Within LDA, thallium arsenic selenide (Tl$_{3}$AsSe$_{3}$) (R3m, no. 160) is found to have an isotropic shear modulus of 7.50 GPa, an isotropic Young's modulus of 20.8 GPa, an isotropic Poisson's ratio of 0.384, an elastic constant C11 of 38.8 GPa, an elastic constant C12 of 22.5 GPa and an elastic constant C13 of 27.2 GPa. When Tl3AsSe3 (R3m) is measured, the C11 is 33.9 GPa (acoustic velocity).
Within r²SCAN+rVV10, beta-palladium hydride is found to have an isotropic shear modulus of 41.9 GPa, an isotropic Young's modulus of 117 GPa, an isotropic Poisson's ratio of 0.400, an elastic constant C11 of 224 GPa, an elastic constant C12 of 182 GPa and an elastic constant C13 of 182 GPa.
η-TiNi3 (P63/mmc) was studied in vdW-DF3-opt2, where its isotropic shear modulus equals 103 GPa, its isotropic Young's modulus equals 264 GPa, its isotropic Poisson's ratio equals 0.285, its elastic constant C11 equals 353 GPa, its elastic constant C12 equals 140 GPa and its elastic constant C13 equals 119 GPa.
monoclinic cesium dihydrogen phosphate (P2$_{1}$/m, no. 11) was studied in revPBE+D3, where its isotropic shear modulus equals 8.83 GPa, its isotropic Young's modulus equals 23.2 GPa, its isotropic Poisson's ratio equals 0.314, its elastic constant C11 equals 71.6 GPa, its elastic constant C12 equals 9.3 GPa and its elastic constant C13 equals 8.7 GPa.
Within HSE06+D3, Mg$_{7}$Si$_{4}$O$_{14}$(OH)$_{2}$ (C2, no. 5) is found to have an isotropic shear modulus of 100 GPa, an isotropic Young's modulus of 248 GPa and an isotropic Poisson's ratio of 0.233.
Within B3LYP, orthorhombic CsPbBr3 (Pnma) is found to have an isotropic shear modulus of 6.75 GPa, an isotropic Young's modulus of 17.8 GPa, an isotropic Poisson's ratio of 0.321, an elastic constant C11 of 26.4 GPa, an elastic constant C12 of 9.7 GPa and an elastic constant C13 of 15.2 GPa. In experiments on CsPbBr3 (Pnma), the Young's modulus is 15.8 GPa.
gray tin (tin) was studied in PBE, where its isotropic shear modulus equals 20.6 GPa, its isotropic Young's modulus equals 51.9 GPa, its isotropic Poisson's ratio equals 0.258, its elastic constant C11 equals 55.2 GPa, its elastic constant C12 equals 26.1 GPa and its elastic constant C13 equals 26.1 GPa. In the lab, it shows a C11 of 69 GPa (cubic, single crystal) and a C12 of 29.3 GPa (inelastic neutron scattering). In the lab, Sn (I41/amd) shows a Young's modulus of 45 GPa (approximate). In the lab, Sn (beta (white tin), I41/amd) shows a Poisson's ratio of 0.33. In the lab, Sn (body-centred tetragonal, I41/amd) shows a shear modulus of 19 GPa.
rock-salt zirconium nitride was studied in PBE+D3, where its isotropic shear modulus equals 157 GPa, its isotropic Young's modulus equals 394 GPa, its isotropic Poisson's ratio equals 0.252, its elastic constant C11 equals 578 GPa, its elastic constant C12 equals 108 GPa and its elastic constant C13 equals 108 GPa. In the lab, ZrN (Fm-3m) shows a shear modulus of 159 GPa (NaCl type), a Young's modulus of 510 GPa (fcc), a Poisson's ratio of 0.26, a C11 of 471 GPa (295 K, neutron scattering) and a C12 of 88 GPa (295 K, neutron scattering).
bcc chromium was studied in HSEsol, where its isotropic shear modulus equals 117 GPa, its isotropic Young's modulus equals 259 GPa, its isotropic Poisson's ratio equals 0.107, its elastic constant C11 equals 274 GPa, its elastic constant C12 equals 27.7 GPa and its elastic constant C13 equals 27.7 GPa. Experimentally, it has a shear modulus of 115.4 GPa, a Young's modulus of 279.1 GPa (293 K), a Poisson's ratio of 0.209 (polycrystal), a C11 of 350 GPa (single crystal, 293 K) and a C12 of 67.8 GPa (single crystal, 300 K).
hP12-WB2 (P63/mmc) was studied in LDA, where its isotropic shear modulus equals 243 GPa, its isotropic Young's modulus equals 592 GPa, its isotropic Poisson's ratio equals 0.219, its elastic constant C11 equals 636 GPa, its elastic constant C12 equals 161 GPa and its elastic constant C13 equals 209 GPa.
skutterudite iridium triarsenide was studied in r²SCAN+rVV10, where its isotropic shear modulus equals 98.3 GPa, its isotropic Young's modulus equals 241 GPa, its isotropic Poisson's ratio equals 0.228, its elastic constant C11 equals 291 GPa, its elastic constant C12 equals 76.1 GPa and its elastic constant C13 equals 76.1 GPa.
Within PBE, cobalt ferrite (CoFe$_{2}$O$_{4}$) (Imma, no. 74) is found to have an isotropic shear modulus of 57.3 GPa, an isotropic Young's modulus of 155 GPa and an isotropic Poisson's ratio of 0.349. Experimentally, CoFe2O4 (Fd-3m) has a Poisson's ratio of 0.307 (polycrystal, 95% dense, ultrasonic longitudinal and transverse speeds).
Within vdW-DF3-opt2, hcp holmium is found to have an isotropic shear modulus of 27.1 GPa, an isotropic Young's modulus of 67.5 GPa, an isotropic Poisson's ratio of 0.245, an elastic constant C11 of 75.8 GPa, an elastic constant C12 of 21.9 GPa and an elastic constant C13 of 28.3 GPa. In the lab, it shows a shear modulus of 26.3 GPa (CRC handbook value), a Young's modulus of 67 GPa (298 K), a Poisson's ratio of 0.231 (polycrystal, 295 K), a C11 of 76.12 GPa (α, hcp, single crystal, 300 K, adiabatic), a C12 of 25.6 GPa (single crystal) and a C13 of 21 GPa (hexagonal, single crystal, 298 K).
gamma-germanium nitride was studied in PBEsol, where its isotropic shear modulus equals 167 GPa, its isotropic Young's modulus equals 405 GPa, its isotropic Poisson's ratio equals 0.211, its elastic constant C11 equals 378 GPa, its elastic constant C12 equals 161 GPa and its elastic constant C13 equals 161 GPa. Experimentally, it has a shear modulus of 141 GPa (γ, spinel, nanoindentation).
Within r²SCANh, baryte (barium sulfate) is found to have an isotropic shear modulus of 20.6 GPa, an isotropic Young's modulus of 55.5 GPa, an isotropic Poisson's ratio of 0.344, an elastic constant C11 of 98.1 GPa, an elastic constant C12 of 52.3 GPa and an elastic constant C13 of 35.2 GPa. When it is measured, the shear modulus is 23.8 GPa (barite, isotropic polycrystal average), the Young's modulus is 57.8 GPa (barite, polycrystal, natural massive barite) and the Poisson's ratio is 0.33 (barite).
RbTi$_{2}$(PO$_{4}$)$_{3}$ (R$\bar{3}$c, no. 167) was studied in vdW-DF3-opt2, where its isotropic shear modulus equals 57.6 GPa, its isotropic Young's modulus equals 149 GPa, its isotropic Poisson's ratio equals 0.290, its elastic constant C11 equals 164 GPa, its elastic constant C12 equals 66.8 GPa and its elastic constant C13 equals 103 GPa.
Within PBEsol, cubic rubidium calcium fluoride is found to have an isotropic shear modulus of 28.2 GPa, an isotropic Young's modulus of 71.8 GPa, an isotropic Poisson's ratio of 0.273, an elastic constant C11 of 115 GPa, an elastic constant C12 of 21.7 GPa and an elastic constant C13 of 21.7 GPa. As measured, it has a shear modulus of 27.28 GPa (perovskite, 298 K, Hill average of measured single-crystal constants, ultrasonic pulse) and a Poisson's ratio of 0.27 (cubic perovskite, 298 K, Hill average of measured single-crystal elastic constants, ultrasonic pulse).
Within HSE06+D3, 211 MAX phase Ti$_{2}$AlC is found to have an isotropic shear modulus of 145 GPa, an isotropic Young's modulus of 338 GPa, an isotropic Poisson's ratio of 0.165, an elastic constant C11 of 373 GPa, an elastic constant C12 of 74.4 GPa and an elastic constant C13 of 69.9 GPa. Experiment gives it a shear modulus of 119 GPa (polycrystal, 298 K, resonant ultrasound spectroscopy), a Young's modulus of 277 GPa (polycrystal, ultrasonic speeds of sound) and a Poisson's ratio of 0.19 (polycrystal, ultrasonic speeds of sound).
Within MS2, monoclinic copper germanium sulfide is found to have an isotropic shear modulus of 34.5 GPa, an isotropic Young's modulus of 90.5 GPa, an isotropic Poisson's ratio of 0.313, an elastic constant C11 of 139 GPa, an elastic constant C12 of 56.8 GPa and an elastic constant C13 of 48.5 GPa.
Within PBE+D3, kagome-staircase nickel orthovanadate (remark: D3 may have made this false) is found to have an isotropic shear modulus of 64.1 GPa, an isotropic Young's modulus of 167 GPa, an isotropic Poisson's ratio of 0.304, an elastic constant C11 of 223 GPa, an elastic constant C12 of 99.9 GPa and an elastic constant C13 of 98.2 GPa.
sylvanite AgAuTe$_{4}$ was studied in LAK, where its isotropic shear modulus equals 14.4 GPa, its isotropic Young's modulus equals 36.6 GPa, its isotropic Poisson's ratio equals 0.272, its elastic constant C11 equals 50.5 GPa, its elastic constant C12 equals 19.1 GPa and its elastic constant C13 equals 20.8 GPa.
Within MS2, rock-salt MgS (Fm-3m) is found to have an isotropic shear modulus of 58.3 GPa, an isotropic Young's modulus of 141 GPa, an isotropic Poisson's ratio of 0.213, an elastic constant C11 of 156 GPa, an elastic constant C12 of 45.1 GPa and an elastic constant C13 of 45.1 GPa.
Within HSE06, Y-124 (Y-124) is found to have an isotropic shear modulus of 33.8 GPa, an isotropic Young's modulus of 92.0 GPa, an isotropic Poisson's ratio of 0.363, an elastic constant C11 of 276 GPa, an elastic constant C12 of 67.8 GPa and an elastic constant C13 of 104 GPa.
hexagonal rhenium diboride (P6$_{3}$/mmc, no. 194) was studied in rVV10, where its isotropic shear modulus equals 269 GPa, its isotropic Young's modulus equals 634 GPa, its isotropic Poisson's ratio equals 0.179, its elastic constant C11 equals 629 GPa, its elastic constant C12 equals 146 GPa and its elastic constant C13 equals 117 GPa. Measurements on it find a shear modulus of 276 GPa (polycrystal, 300 K, resonant ultrasound spectroscopy), a Young's modulus of 712 GPa, a Poisson's ratio of 0.163 (polycrystal, 300 K, resonant ultrasound spectroscopy), a C11 of 674 GPa (hexagonal ReB2 type, 295 K, resonant ultrasound spectroscopy), a C12 of 192 GPa (hexagonal ReB2 type, 295 K, resonant ultrasound spectroscopy) and a C13 of 185 GPa (295 K, resonant ultrasound spectroscopy).
Within BEEF-vdW, calcite-type iron carbonate is found to have an isotropic shear modulus of 36.0 GPa, an isotropic Young's modulus of 96.0 GPa, an isotropic Poisson's ratio of 0.334, an elastic constant C11 of 177 GPa, an elastic constant C12 of 96.1 GPa and an elastic constant C13 of 58.9 GPa. Experimentally, it has a shear modulus of 51 GPa (siderite, isotropic polycrystalline average), a Poisson's ratio of 0.32 (siderite), a C11 of 229 GPa (by Brillouin spectroscopy), a C12 of 112 GPa (by Brillouin spectroscopy) and a C13 of 75 GPa (by Brillouin spectroscopy). Experimentally, FeCO3 (siderite, R-3c) has a Young's modulus of 125 GPa (film, 298 K, average, polycrystalline corrosion scale grown on carbon steel, Vickers micro-indentation).
Within MS2, sodium manganese trifluoride (NaMnF$_{3}$) (Pnma, no. 62) is found to have an isotropic shear modulus of 26.7 GPa, an isotropic Young's modulus of 70.7 GPa, an isotropic Poisson's ratio of 0.322, an elastic constant C11 of 121 GPa, an elastic constant C12 of 45.2 GPa and an elastic constant C13 of 54.9 GPa.
rock-salt TiN (Fm-3m) was studied in PBE+D3, where its isotropic shear modulus equals 202 GPa, its isotropic Young's modulus equals 494 GPa, its isotropic Poisson's ratio equals 0.223, its elastic constant C11 equals 648 GPa, its elastic constant C12 equals 122 GPa and its elastic constant C13 equals 122 GPa. When it is measured, the shear modulus is 176.2 GPa, the Young's modulus is 440 GPa, the Poisson's ratio is 0.25, the C11 is 625 GPa (cubic) and the C12 is 165 GPa (cubic).
Within PBE0, wolframite-type MgWO4 (P2/c) is found to have an isotropic shear modulus of 65.9 GPa, an isotropic Young's modulus of 172 GPa, an isotropic Poisson's ratio of 0.304, an elastic constant C11 of 231 GPa, an elastic constant C12 of 95.9 GPa and an elastic constant C13 of 101 GPa.
AlB2-type hafnium diboride was studied in BLYP, where its isotropic shear modulus equals 214 GPa, its isotropic Young's modulus equals 491 GPa, its isotropic Poisson's ratio equals 0.148, its elastic constant C11 equals 547 GPa, its elastic constant C12 equals 72.5 GPa and its elastic constant C13 equals 115 GPa. When it is measured, the shear modulus is 228 GPa, the Young's modulus is 581 GPa (polycrystal, 97.2% dense, micro-indentation at 3 N) and the Poisson's ratio is 0.118.
Within HSE06+D3, barite-type barium chromate is found to have an isotropic shear modulus of 14.5 GPa, an isotropic Young's modulus of 40.0 GPa, an isotropic Poisson's ratio of 0.380, an elastic constant C11 of 94.3 GPa, an elastic constant C12 of 49.2 GPa and an elastic constant C13 of 40.0 GPa.
CeNiC$_{2}$ (cerium nickel carbide) (Amm2, no. 38) was studied in HSEsol, where its isotropic shear modulus equals 90.9 GPa, its isotropic Young's modulus equals 226 GPa, its isotropic Poisson's ratio equals 0.244, its elastic constant C11 equals 185 GPa, its elastic constant C12 equals 68.0 GPa and its elastic constant C13 equals 93.3 GPa.
rhodium triarsenide (RhAs$_{3}$) (Im$\bar{3}$, no. 204) was studied in revPBE, where its isotropic shear modulus equals 71.0 GPa, its isotropic Young's modulus equals 176 GPa, its isotropic Poisson's ratio equals 0.236, its elastic constant C11 equals 212 GPa, its elastic constant C12 equals 60.1 GPa and its elastic constant C13 equals 60.1 GPa.